{"formula": "PbSnO₃ (lead metastannate)", "sg": "Pnma, No. 62", "observed": "PbSnO3 (Fd-3m): band gap 2.8 eV (powder, UV-vis diffuse reflectance)", "xc": "DD-r2SCANH", "computed smallest direct gap [eV]": 3.557}
{"formula": "K₃RbAg₂Bi₂", "sg": "Pm, No. 6", "xc": "HSE06", "computed smallest direct gap [eV]": 1.406}
{"formula": "MgCdHgZnS₄", "sg": "Pm, No. 6", "xc": "HSE06", "computed smallest direct gap [eV]": 2.232}
{"formula": "Ba₂TiOS₃", "sg": "Immm, No. 71", "xc": "PBEsol+U", "computed smallest direct gap [eV]": 1.233}
{"formula": "Ca₃GeO₅", "sg": "P4̄3m, No. 215", "case": "on the lattice of Sr3GeO5", "xc": "HSE06", "computed smallest direct gap [eV]": 3.684}
{"formula": "Sr₂AlNbO₆ (strontium aluminum niobate)", "sg": "P4/mmm, No. 123", "xc": "HSE06", "remark": "doubtful: the cell's symmetry or starting geometry may have kept it from a lower structure", "computed smallest direct gap [eV]": 2.513}
{"formula": "TlGeSbCl₆", "sg": "P312, No. 149", "xc": "revTPSS", "computed smallest direct gap [eV]": 2.596}
{"formula": "Pt2Te2ClF3", "sg": "P1", "xc": "DD-r2SCANH", "computed smallest direct gap [eV]": 2.384}